First-principles data

FeAu (P4/nmm) by DFT-PBEsol → average volume per atom 14 A^3/atom
V4CN3 (Cmm2) by PET-OMat-S (machine-learned potential) → average volume per atom 9 A^3/atom
Ge2SSe3 (C2) by r²SCAN+D3(BJ)-ATM → average volume per atom 26 A^3/atom
Ta8AlGaGe2 (P422) by HSEsol+SOC → average volume per atom 16 A^3/atom
CsNa2Bi (Pmmn), at 1.5 GPa by DFT-PBEsol → average volume per atom 31 A^3/atom
AgHg2AlTe4 (I-42m) by DFT-r2SCAN → average volume per atom 33 A^3/atom
ZrTiB4 (P6/mmm), 1 + 1 superlattice by WC → average volume per atom 9 A^3/atom
Ba2Ag5LaSe5S (Cm) by DFT-r2SCAN → average volume per atom 26 A^3/atom
Rb3LaI6 (C2/m) by DFT-PBEsol → average volume per atom 51 A^3/atom
Pd10ZnAg (C2/m) by HISS → average volume per atom 15 A^3/atom
RhNiCuAl3 (Amm2) by DFT-PBEsol → average volume per atom 13 A^3/atom
Al4PAs2Sb (P-4m2) by DFT (LDA) → average volume per atom 23 A^3/atom
moganite (SiO2) (C2/c), +1.5% biaxial strain in the (010) plane by BKS (force field) (remark: doubtful) → average volume per atom 12 A^3/atom; vs measured: unstrained SiO2 (C2/c): volume = 12.67 Å³/atom (298 K, diffraction)
LiAuH2 (R-3m), -3% uniaxial strain along [11-20] by DFT (LDA) → average volume per atom 10 A^3/atom
Sn3S2Se4 (P-3m1), +3% biaxial strain in the (0001) plane by r²SCAN+D3(BJ) → average volume per atom 26 A^3/atom
Sr3Y2O6 (I4/mmm) by SevenNet-0 (machine-learned potential) → average volume per atom 18 A^3/atom
HgGa2Se2 (R-3m) by PET-OMAD-S (machine-learned potential) (remark: doubtful: it relaxed to a cell whose proportions differ from the given one's by over 8%) → average volume per atom 26 A^3/atom
AgAlO2 (I-42d) by DFT-r2SCAN → average volume per atom 13 A^3/atom; vs measured: AgAlO2 (P63/mmc): volume = 11.09 Å³/atom (diffraction)
L12 TiPd3 (Pm-3m) by DFT-r2SCAN → average volume per atom 15 A^3/atom; vs measured: volume = 13.94 Å³/atom (diffraction)
HfZnGa2 (P4/mmm) by DFT (LDA) → average volume per atom 15 A^3/atom
BaSn2 (P6_3/mmc) by DFT-HSE06 → average volume per atom 36 A^3/atom; vs measured: BaSn2 (P-3m1): volume = 34.65 Å³/atom (293 K, diffraction)
Zr3TiC (Pm-3m) by DFT (LDA) → average volume per atom 18 A^3/atom
IrIn6 (P4/mmm) by DFT-HSE06 → average volume per atom 24 A^3/atom
Sb (P4/mmm) by DFT-HSE06 → average volume per atom 29 A^3/atom; vs measured: Sb (R-3m): volume = 29.96 Å³/atom (4 K, diffraction)
CaCuO2 (P4/mmm) by PET-MAD-S 1.6 (machine-learned potential) → average volume per atom 12 A^3/atom
SrMgAuGa (R3m) by r²SCAN+SOC → average volume per atom 25 A^3/atom
LiAgAl2S4 (I-4) by PET-MAD-S 1.6 (machine-learned potential) → average volume per atom 21 A^3/atom
Sc5Nb2O12 (C2/m), -1% biaxial strain in the (100) plane by DFT-HSE06 → average volume per atom 11 A^3/atom
RhNiMgIn (Pmmm) by OFR2 → average volume per atom 15 A^3/atom
Nb2Ru (P-3m1), at 8 GPa by MS0 → average volume per atom 16 A^3/atom
Li12SbAs3 (Pm-3m) by DFT-PBEsol → average volume per atom 15 A^3/atom
Si2CGe (P3m1) by MS1 → average volume per atom 15 A^3/atom